DFT results

* Ca1 Ge1 N4 Si1 Zn1 (I-4): HSE06 theoretical min. direct gap 3.960 eV
* Nb1 S2 Se2 W1 (Pm): r2SCAN+D3(BJ) formation energy per atom -0.9 eV atom⁻¹
* Cu2Se (copper(I) selenide) (P-3m1): HSE06 theoretical bandgap 0.0 eV [lab value: Cu2Se (phase not stated): band gap 1.2 eV (possibly direct)]
* cubic inverse perovskite Ca3GeO: r2SCAN lattice parameter along the a axis 4.704 Å, mass per unit volume 3.332 g/cm³, average nearest-neighbor distance 2.547 Å [lab value: a = 4.728 Å (diffraction)]
* Co1 F4 Rb2 (I4/mmm): r2SCAN magnetic moment per atom 0.4 μ_B/atom
* InMoN2 (R-3m): SCAN+rVV10 volume per atom 13 Å³ per atom
* TlZnI3 (C2/m): AK13 harmonic average of the effective mass of holes over crystal directions 1.169 m₀, median optical transition energy E_med 6.909 eV
* C30H12O4 (P-1), 2 GPa: r2SCAN+D3(BJ) theoretical min. direct gap 1.462 eV [lab value: C30H12O4 (P-1): optical gap 2.2 eV (film, UV-vis absorption onset)]
* cubic cesium tantalate: vdW-DF3-opt1 (remark: doubtful) harmonic average of the effective mass of holes over crystal directions 0.597 m₀
* RbN3 (rubidium azide) (R-3m): rMS-RPBEl harmonic average of the effective mass of holes over crystal directions 3.069 m₀
* AgAlS2 (R-3m): PET-OMat-S (machine-learned potential) formation energy per atom -0.7 eV atom⁻¹
* Cr1 F6 Pb1 (R-3): PET-OMat-S (machine-learned potential) lowest zone-centre optic mode frequency (negative when imaginary) 71.80 cm-1
* Co2 F6 Mg1 (P-31m): r2SCAN (remark: doubtful: it relaxed to a cell whose proportions differ from the given one's by over 8%) theoretical bandgap 1.7 eV
* Ga2 La1 Pd2 Pt1 (Cmmm), ε_biax = -1.2% in the (010) plane: PBEsol density of states N(E) averaged over approximately EF ± 0.2 eV 0.454 states/eV per atom, strain energy Es 4.429 meV/atom, ⟨σ∥⟩ (tension positive) -3.315 GPa
* Ca2 Ge1 O6 Ti1 (I4/m): LDA formation energy per atom -3.1 eV atom⁻¹
* Be2 Mg1 Te6 Zn3 (P3m1): GW (G0W0@r2SCAN) theoretical min. direct gap 2.913 eV
* Fe3 Mn1 Ni3 Pt1 (Cm): MACE-MPA-0 (machine-learned potential) (remark: not the ground state) formation energy per atom 0.0 eV atom⁻¹
* C18H10Cl2O2S2 (P-1), -3.6% [100] uniaxial strain: HISS (remark: doubtful) harmonic average of the effective mass of holes over crystal directions 6.096 m₀
* Ir1 Mo1 O9 Ti1 (P4mm): PBEsol theoretical bandgap 0.0 eV
* Cd1 Co1 F6 K1 (Imma): PBE+U largest atomic spin magnetic moment 3.240 Bohr magnetons
* SrZn5P4 (P-3m1): PBEsol density of states N(E) averaged over approximately EF ± 0.2 eV 0.121 states/eV per atom
* Cr1 Ni6 Sn1 (P4/mmm): r2SCAN (remark: doubtful: it includes the strain energy of another functional's geometry) formation energy per atom 0.0 eV atom⁻¹
* Cu3 Ga2 (P-3m1): PET-MAD-S 1.6 (machine-learned potential) isotropic shear modulus μ (Hill approximation) 38.43 GPa, polycrystalline Young's modulus (Hill) 103.4 GPa, elastic constant C11 157.5 GPa, elastic constant C12 101.2 GPa, elastic constant C13 55.67 GPa, elastic constant C33 267.1 GPa
* L12 FePt3: MEAM (force field) (remark: not the ground state) volume per atom 14 Å³ per atom [lab value: volume 14.42 Å³/atom (diffraction)]
* Cr1 F6 Ni1 (R-3), ε_biax = -2% in the (0001) plane: HSE06 relative change in the (0001) interplanar spacing 1.083 %
* C2 N2 S2 Se1 (Pnma), ε_biax = +2.4% in the (001) plane: HISS theoretical bandgap 3.7 eV
* H1 I2 K1 (R-3m): AM05 harmonic average of the effective mass of holes over crystal directions 1.147 m₀, isotropic shear modulus μ (Hill approximation) 1.30 GPa, polycrystalline Young's modulus (Hill) 3.66 GPa, elastic constant C11 7.14 GPa, elastic constant C12 4.74 GPa
* stannite copper zinc germanium sulfide, +3% [001] uniaxial strain: HSE06 lattice parameter along the a axis 5.238 Å, lattice parameter c 11.03 Å, mass per unit volume 4.316 g/cm³, average nearest-neighbor distance 2.275 Å, shortest Cu–neighbor distance in the first coordination shell 2.319 Å, longest Cu–X distance (X = first-shell neighbor) 2.319 Å [lab value: unstrained Cu2ZnGeS4 (stannite, I-42m): a = 5.342, c = 10.513 Å (300 K), density 4.354 g/cm³ (300 K, X-ray)]
* C9H5N (P-1), ε_biax = +0.75% in the (001) plane: r2SCAN+D3(BJ) conduction-band effective mass 2.04 m₀
* hexagonal MnNiSi: HSE06 magnetic moment per atom 1.3 μ_B/atom [lab value: MnNiSi (Pnma): net moment 0.873 μB/atom]
* Ag1 Ca1 Te2 (P4/mmm): SevenNet-l3i5 (machine-learned potential) bulk elastic modulus 35 GPa
* Ag2 Ca1 Li2 P2 (R-3m), ε_biax = -1.6% in the (10-10) plane: HSE06 density of states N(E) averaged over approximately EF ± 0.2 eV 0.025 states/eV per atom